Calculated properties

compound, symmetry, case, functional, remark, result, experiment
Zr3CP, Cmcm, -, r2SCAN, -, θ_D^el 526.6 K, -
β-moly disilicide, -, -, HSE06, -, cell volume per atom 13.2 Å³ per atom, MoSi2 (I4/mmm): volume 13.42 Å³/atom (diffraction)
C4Br4S3, P-1, at 3 GPa, LDA, -, harmonic average of the effective mass of holes over crystal directions 2.450 mₑ, -
ScAgHfSe4, Imma, -, r2SCAN, -, cell volume per atom 25.0 Å³ per atom, -
Pd2BiSbAs2, P2_1, -, PET-OMat-S (machine-learned potential), without LO-TO splitting, maximum zone-center phonon frequency (no LO-TO splitting) 200 cm⁻¹, -
chalcopyrite silver thioaluminate, -, -, PET-OMat-S (machine-learned potential), -, cell volume per atom 21.6 Å³ per atom, volume 20.80 Å³/atom (diffraction)
Ga6AsP5, R3, -, PET-OMAD-S (machine-learned potential), -, bulk modulus B_0 76 GPa, -
CoCrH6, R-3, -, HSE06, -, magnetic moment 0.38 μB per atom, -
LaSm3N4, Pm-3m, -2.4% uniaxial strain along [110], HISS, -, maximum atom-resolved spin moment 4.949 Bohr magnetons, -
Hf3NiO, Cmcm, -, r2SCAN, -, mass density 13.14 g/cm3; avg. NN distance r_NN 2.341 angstrom; lattice parameter a 3.297 angstrom; unit-cell parameter b 10.81 angstrom; c-axis length 8.650 angstrom; average distance from the O site to its 6 nearest neighbors 2.275 angstrom, -
GeIF3, Cmc2_1, pressurized to 3 GPa, r2SCAN+rVV10, -, cell volume per atom 18.3 Å³ per atom, -
NiFe3, R-3m, -, LAK, -, DOS near E_F (about ±0.2 eV) 0.490 states/eV per atom; Fermi velocity averaged over the Fermi surface 5.006 10⁵ m/s; near-E_F spin polarization -54.40 %; maximum atom-resolved spin moment 2.802 Bohr magnetons, -
Hf3Cr2C2N3, R3m, -, r2SCAN, -, magnetic moment 0.52 μB per atom, -
Ti3TaCo4Ga4, Pmm2, -, MACE-MPA-0 (machine-learned potential), -, minimum optical phonon frequency ω_min at the Γ point (imaginary modes negative) 53.05 cm⁻¹, -
In2Al2B3N7, Imm2, -, PBEsol, -, G_VRH 123.8 GPa; Hill Young's modulus E_H 314.9 GPa; Poisson's ratio (Hill) 0.272; longitudinal sound velocity v_l (polycrystalline) 8.711 km/s; v_t (polycrystal) 4.879 km/s, -
MoCo2CuAl4, R-3m, -, HSE06, doubtful: it includes the strain energy of another functional's geometry, formation energy per atom -0.15 eV atom⁻¹, -
FeCoPtPd, Pmmm, on the lattice of FeCoPtNi, PBEsol, -, magnetic moment 1.30 μB per atom, -
V2Al, I4/mcm, -, r2SCAN, doubtful, cell volume per atom 14.4 Å³ per atom, -
Sb2AsTe, R-3m, on the lattice of Bi2AsTe, r2SCAN, -, avg. NN distance r_NN 3.064 angstrom; average distance from the Sb site to its 6 nearest neighbors 3.120 angstrom, -
Co5Ni4, I4/mmm, -, PET-OMat-S (machine-learned potential), -, cell volume per atom 10.8 Å³ per atom, -
Ba2PtNiO6, Fm-3m, -, SCAN, -, magnetic moment 0.40 μB per atom, -
CoAuCu4, Pmmm, -, PBEsol, -, mass density 11.57 g/cm3; avg. NN distance r_NN 2.505 angstrom; lattice parameter a 2.625 angstrom; unit-cell parameter b 3.483 angstrom; c-axis length 8.006 angstrom; average distance from the Co site to its 12 nearest neighbors 2.523 angstrom, -
Hf4MnFe3, P4/mmm, pressurized to 2 GPa, HSE06, -, DOS near E_F (about ±0.2 eV) 0.222 states/eV per atom; near-E_F spin polarization -41.46 %; maximum atom-resolved spin moment 1.121 Bohr magnetons, -
FeRu3Al12, Amm2, biaxially strained by -1.5% in the (001) plane, SG4, -, E_strain 5.727 meV per atom; ⟨σ_∥⟩ (tension positive) -3.710 GPa, -
ordered Mg0.6Hg0.4Se0.4Te0.6, Imm2, -, HSE06, -, calculated min. direct gap 1.447 eV, -
C22H12N2O2S, P-1, pressurized to 1.5 GPa, AK13, doubtful, harmonic average of the effective mass of holes over crystal directions 7.102 mₑ, -
ZnPo, F-43m, -, GAM, -, cell volume per atom 35.9 Å³ per atom, volume 31.39 Å³/atom (diffraction)
NbCo4Al3, I4/mmm, biaxially strained by +2% in the (001) plane, r2SCAN, -, lattice parameter a 4.184 angstrom; c-axis length 11.43 angstrom; mass density 6.800 g/cm3; avg. NN distance r_NN 2.513 angstrom; shortest Nb–neighbor distance in the first coordination shell 2.547 angstrom; longest Nb bond length in the first coordination shell 2.547 angstrom, -
Co3PdPt2, Amm2, in the ferromagnetic phase, PBEsol, -, DOS near E_F (about ±0.4 eV) 1.016 states/eV per atom; near-E_F spin polarization -62.14 %; maximum atom-resolved spin moment 1.967 Bohr magnetons, -
ScFe2CoC, P4/mmm, -, r2SCAN, doubtful: the cell is unstable against strain in DFT, C11 85.68 GPa; C12 141.5 GPa; C13 64.00 GPa; C33 227.4 GPa; C44 -95.95 GPa, -
Cs2RbAgF6, Fm-3m, -, MACE-MPA-0 (machine-learned potential), -, cell volume per atom 22.1 Å³ per atom, -
RbCr5S8, C2/m, biaxially strained by +1% in the (001) plane, AM05, -, maximum atom-resolved spin moment 3.085 Bohr magnetons, -